Calculated properties

compound & symmetry & case & method & volume [Å³/atom] & experiment \\
\hline
γ-elemental nitrogen & - & - & rev-vdW-DF2 & 21.9 & - \\
monoclinic Sr₂PbTiO₆ & P2₁/c, #14 & - & DFT (r2SCAN) & 13.3 & - \\
HfIr6InB & P4/mmm & - & DFT (r2SCAN) & 14.5 & - \\
tetragonal Mg₄GeSe₅ & I4/m, #87 & - & r2SCAN+rVV10 & 20.8 & - \\
tetragonal BeInAlS₄ & I4̄, #82 & - & r2SCAN+rVV10 & 20.4 & - \\
orthorhombic Mn₈InSn₃S₁₆ & Pmmm, #47 & - & DFT (r2SCAN) & 19.9 & - \\
CuTcO4 & Cmcm & - & r2SCAN+U & 13.4 & - \\
SiI2 & P-3m1 & - & r2SCAN+rVV10 & 34.1 & - \\
ZnBeSiO4 & R-3 & - & DFT (r2SCAN) & 10.5 & - \\
rock-salt SnS & Fm-3m & - & DFT (r2SCAN) & 24.5 & volume = 24.39 Å³/atom (diffraction) \\
rhombohedral Sc₈C₃P₄ & R3̄m, #166 & - & DFT (r2SCAN) & 16.9 & - \\
orthorhombic Lu₄Be₃O₉ & Pnn2, #34 & - & r2SCAN0 & 12.1 & - \\
hexagonal Nd₂Cu₃Zn₃Ge₃ & P6̄2m, #189 & - & DFT (r2SCAN) & 17.9 & - \\
AlSiS3 & P-31m & - & r2SCAN+rVV10 & 19.6 & - \\
hexagonal Y₃Al₅Si & P6̄2m, #189 & - & DFT (PBEsol) & 20.3 & - \\
D03 triiron silicide & - & - & DFT (r2SCAN) & 11.1 & volume = 11.34 Å³/atom (diffraction) \\
Bi2FeInO6 & Pc & - & r2SCAN+U & 13.3 & - \\
Sc4RhPt3 & Im-3m & - & DFT (r2SCAN) & 17.4 & - \\
monoclinic BiTe₂ & C2/m, #12 & - & r2SCAN+rVV10 & 35.1 & - \\
MnPd9 & P4/m & - & DFT (r2SCAN) & 14.9 & - \\
monoclinic KCaCrO₄F & P2₁/c, #14 & - & DFT (r2SCAN) & 15.9 & - \\
tetragonal Ni₂Be₆Si & I4₁/amd, #141 & - & DFT (r2SCAN) & 8.5 & - \\
rhombohedral MgAl₂SiF₁₂ & R3̄, #148 & - & DFT (r2SCAN) & 10.8 & - \\
hexagonal YBeSi & P6̄m2, #187 & - & DFT (r2SCAN) & 17.6 & - \\
triclinic BaSr₃SnS₅ & P1, #1 & - & r2SCAN+rVV10 & 28.1 & - \\
trigonal ScW₂N₄ & P3̄m1, #164 & non-spin-polarized & DFT (r2SCAN) & 11.3 & - \\
TiGe2O6 & P42/mnm & - & DFT (r2SCAN) & 9.7 & - \\
tetragonal Cu₂HgTiTe₄ & P4̄2m, #111 & - & DFT (r2SCAN) & 29.2 & - \\
TaNb2In & P42/mmc & - & DFT (r2SCAN) & 18.7 & - \\
trigonal MgZn₂N₂ & P3̄m1, #164 & - & hybrid DFT (HSE06) & 10.9 & - \\
monoclinic ScCr₂Nb₃O₁₂ & P2/c, #13 & - & DFT (r2SCAN) & 10.9 & - \\
KPrSnTe3 & P3m1 & - & r2SCAN+rVV10 & 36.0 & - \\